DFT results

Within HSE, trigonal SrInIrO6 (space group P-31c) is found to have a calculated direct band gap of 0.90 eV.
triclinic PaPuV2O8 (space group P1) was studied in HSE, where its calculated direct band gap equals 1.24 eV.
triclinic Ca2Sb2O6(O2) (space group P-1) was studied in r²SCAN, where its calculated direct band gap equals 3.31 eV and its calculated electronic band gap E_g with SOC included equals 3.31 eV.
Within HSE, monoclinic Na3LaNd2Te6 (space group C2/m) (remark: 4f levels left out) is found to have a calculated direct band gap of 2.30 eV, a calculated electronic band gap E_g with SOC included of 1.55 eV and a calculated min. direct gap (incl. SOC) of 2.18 eV.
triclinic Ca2NbVO6 (space group P-1) was studied in HSE, where its calculated direct band gap equals 2.16 eV.
monoclinic Mn2VI6 (space group C2/m) was studied in HSE, where its calculated direct band gap equals 3.11 eV and its calculated electronic band gap E_g with SOC included equals 3.00 eV.
orthorhombic VS2 (space group Fmm2) was studied in HSE, where its calculated direct band gap equals 0.93 eV.
trigonal NaCuMgF6 (space group P312) was studied in HSE, where its calculated direct band gap equals 4.28 eV.
Within HSE, tetragonal BaSrBi (space group P4/nmm) is found to have a calculated direct band gap of 0.59 eV.
monoclinic InSbSe (space group Pm) was studied in HSE, where its calculated direct band gap equals 1.67 eV, its calculated electronic band gap E_g with SOC included equals 1.31 eV and its calculated min. direct gap (incl. SOC) equals 1.61 eV.
Within HSE, triclinic Ca2FeTeO6 (space group P-1) is found to have a calculated direct band gap of 2.29 eV and a calculated electronic band gap E_g with SOC included of 2.30 eV.
monoclinic C3H6KNO5 (space group P21/c) was studied in r2SCAN+rVV10, where its calculated direct band gap equals 4.97 eV.
C8H7ClO (space group P212121) was studied in r2SCAN+rVV10, where its calculated direct band gap equals 2.98 eV.
monoclinic Na2Cr2TiSe6 (space group C2/m) was studied in HSE, where its calculated direct band gap equals 1.32 eV.
Within GW (G0W0 from r2SCAN), 2H-BaNiO3 (space group P63/mmc) is found to have a calculated direct band gap of 2.97 eV, a Z factor at the valence band edge of 0.69, a quasiparticle weight at the conduction band minimum of 0.70, a calculated electronic band gap E_g with SOC included of 2.87 eV and a calculated min. direct gap (incl. SOC) of 2.94 eV.
Within HSE, trigonal RbNaPaBr6 (space group P-31c) is found to have a calculated direct band gap of 3.39 eV.
tetragonal K2(N3)I (space group P4/mbm) was studied in HSE, where its calculated direct band gap equals 5.28 eV, its calculated electronic band gap E_g with SOC included equals 4.94 eV and its calculated min. direct gap (incl. SOC) equals 4.94 eV.
Within HSE, monoclinic LaY2NpO8 (space group P2/m) is found to have a calculated direct band gap of 1.62 eV, a calculated electronic band gap E_g with SOC included of 1.19 eV and a calculated min. direct gap (incl. SOC) of 1.44 eV.
KCu2H3 (space group Cmcm) was studied in HSE, where its calculated direct band gap equals 3.00 eV and its calculated electronic band gap E_g with SOC included equals 2.65 eV.
Within HSE, tetragonal Cu3VO4 (space group I-42m) is found to have a calculated direct band gap of 2.00 eV and a calculated electronic band gap E_g with SOC included of 1.80 eV. In the lab, it shows an optical gap of 1.17 eV (roughly, at an unstated temperature, by diffuse reflectance, on a powder).
RbBeRhSe3 (space group Cmcm) was studied in r²SCAN, where its calculated direct band gap equals 0.70 eV.
Within HSE, orthorhombic FrFe2S3 (space group Cmcm) is found to have a calculated direct band gap of 2.48 eV and a calculated electronic band gap E_g with SOC included of 2.47 eV.
Within HSE, K3CdPu2O9 (space group P-3m1) is found to have a calculated direct band gap of 2.43 eV.
Within r2SCAN+U, monoclinic Cs2NpB2O7 (space group C2/c) is found to have a calculated direct band gap of 2.45 eV and a calculated electronic band gap E_g with SOC included of 2.07 eV.